Calculated properties

## CaSi2B2O8 (Pnma, #62)
PBE0 results
theoretical direct band gap: 8.41 eV
crystal density: 2.98 g/cc
lab value: density 3 g/cm³ (danburite, single crystal)

## ordered LiBr0.75Cl0.25 (Pm-3m, #221)
HSE06 results
theoretical band gap Eg: 6.6 eV

## PbSn4SiO4(PO4)2 (P21, #4)
r2SCAN+rVV10 results
total magnetic moment per atom: 0.0 μB per atom

## Ca2Pd (Pnma), wavelength: 633, thickness: 10
PBEsol results
C* (CIE L*C*h): 19
flat-surface solar absorptance: 39 %
visible light transmission (VLT) at 10 nm film thickness: 47 %
bandwidth of hyperbolic dispersion: 0.00 eV
absolute reflectance anisotropy between polarizations at 633 nm: 7 points

## Ca2Rh3Si (R-3m, #166)
r²SCAN results
volume per atom: 17 Å^3/atom

## Th2CH3 (P-3m1)
r²SCAN results
volume per atom: 13 Å^3/atom

## Ca3Tb2Si3O12 (Ia-3d, #230)
r²SCAN results
crystal density: 4.77 g/cc
ΔE vs. competing phases: 30 meV per atom

## LuVC2 (P63/mmc, #194)
a learned potential, quasi-harmonic to first order, on a structure that the potential relaxed and DFT didn't results
orientationally averaged coefficient of linear thermal expansion α at room temperature from a machine-learned interatomic potential: 5.8 ppm/K
average linear CTE (300–1000 K, MLIP): 7.1 ppm/K
Grüneisen parameter γ at room temperature (MLIP): 1.32
MLIP-predicted isochoric thermal pressure coefficient at room temperature: 3.49 MPa/K
linear thermal expansion coefficient along the a axis at room temperature from a machine-learning potential: 5.9 ppm/K
linear thermal expansion coefficient along the b axis at room temperature from a machine-learned potential: 5.9 ppm/K

## Hf3AuN (Pm-3m, #221)
r²SCAN results
E_f: -1.0 eV/atom

## Cs2LiYH6 (Fm-3m, #225)
r2SCAN+rVV10 results
volume per atom: 18 Å^3/atom

## Cs2NiSb2 (Cmcm, #63)
r²SCAN results
electronic dielectric permittivity εel (r2SCAN meta-GGA): 8.71

## Cs4W3Mo3O20 (C2)
r²SCAN results
E_f: -2.3 eV/atom

## CsCrSbO6 (P21/m, #11)
r²SCAN results
E_f: -1.8 eV/atom

## Nb3Te4 (P63/m, #176)
PBEsol, quasi-harmonic to first order results
linear thermal expansivity α averaged from 300 K to 1000 K using the PBEsol functional: 9.0 ppm/K
αL (directional mean, 300 K, PBEsol): 8.7 ppm/K
PBEsol Grüneisen parameter γ at room temperature: 1.10
PBEsol temperature derivative of pressure at constant volume at room temperature: 1.74 MPa/K

## hieratite (potassium hexafluorosilicate)
r²SCAN results
theoretical direct band gap: 8.58 eV
lab value: optical gap 9.6 eV (powder, 7.3 K, exciton peak in synchrotron VUV luminescence excitation spectrum)

## PdPtCd2 (P4/mmm)
r²SCAN results
E_f: -0.4 eV/atom